Calculated properties

monoclinic YWO<sub>4</sub> [P2/c] by r²SCAN -> mass density 7.66 g/cm3, signed distance to the hull of all other phases (positive above) 65 meV per atom, energy of cohesion 6.86 eV atom⁻¹
monoclinic PdZr<sub>2</sub>Te<sub>4</sub> [C2/m] by r²SCAN -> magnetic moment per atom 0.00 μ_B/atom
monoclinic TlHf<sub>2</sub>S<sub>4</sub> [P2/c] by r²SCAN -> K<sub>0</sub> 41 GPa
tetragonal Zr<sub>3</sub>Si (120) surface [P4<sub>2</sub>/n] by r²SCAN -> surface energy 1.86 J/m²
triclinic ordered NbSe<sub>0.5</sub>S<sub>2.5</sub> [P-1] by r²SCAN+rVV10 -> mass density 4.43 g/cm3, signed distance to the hull of all other phases (positive above) 45 meV per atom, energy of cohesion 4.85 eV atom⁻¹
hexagonal Co<sub>2</sub>Ir<sub>5</sub>Zn [P-6m2] by r²SCAN -> formation energy per atom -0.01 eV atom⁻¹
Mg6Cr5VO24 [P21/m] by r²SCAN+U -> rigidity modulus 45 GPa, Young's modulus (Y) 110 GPa
Rb2Sr3Si4Te4O24 [R-3] by r²SCAN+rVV10 -> magnetic moment per atom 0.00 μ_B/atom
Ca2YAgTe4 [I4/mmm] by HSE -> calculated E<sub>g</sub> 1.13 eV
cubic Hf<sub>2</sub>Ni<sub>3</sub>PdAl<sub>2</sub> [Pn-3m] by r²SCAN -> calculated E<sub>g</sub> 0.00 eV
Ca2Ta2O7 [Fd-3m] by PBE0 -> volume 12.9 Å^3/atom [lab value: volume = 12.67 Å³/atom (diffraction)]
TaNiTe2 [Pmna] by r²SCAN -> K<sub>0</sub> 32 GPa
monoclinic MgZnGaBr<sub>7</sub> [Cc] by HSE -> magnetic moment per atom 0.00 μ_B/atom
GaF3 [Pm-3m], (110) surface by r²SCAN -> surface energy 0.63 J/m²
tetragonal Ti<sub>19</sub>N<sub>20</sub> [I4/m] by r²SCAN -> rigidity modulus 196 GPa, Young's modulus (Y) 478 GPa
monoclinic ordered Cd<sub>0.5</sub>Zn<sub>0.5</sub>BeTe<sub>2</sub> [Pc] by HSE -> calculated E<sub>g</sub> 2.76 eV
orthorhombic Mg<sub>10</sub>Sb<sub>2</sub>Te<sub>7</sub> (010) surface [Imm2] by r²SCAN+rVV10 -> surface energy 0.41 J/m²
rhombohedral Y<sub>7</sub>IrO<sub>12</sub> [R-3] by HSE -> volume 14.1 Å^3/atom
rhombohedral Sc<sub>3</sub>Zr<sub>6</sub>C<sub>8</sub> [R-3] by r²SCAN -> mass density 5.43 g/cm3, energy of cohesion 7.14 eV atom⁻¹, DOS at the Fermi level 0.111 per eV per atom
La6WO12 [R-3], (0001) surface by r²SCAN -> VBM depth below vacuum 5.53 eV
rhombohedral Pd<sub>4</sub>Ge<sub>3</sub>As<sub>9</sub> [R3] by r²SCAN -> mass density 6.81 g/cm3, signed distance to the hull of all other phases (positive above) 33 meV per atom, energy of cohesion 3.60 eV atom⁻¹, DOS at the Fermi level 0.30 per eV per atom
Fe2VAl [I4/mmm] by r²SCAN -> volume 11.3 Å^3/atom
hexagonal HgZn<sub>2</sub>Al<sub>3</sub> [P6<sub>3</sub>/mmc] by r²SCAN -> volume 16.8 Å^3/atom
cubic Mg<sub>3</sub>GaN [Pm-3m] by r²SCAN -> volume 15.4 Å^3/atom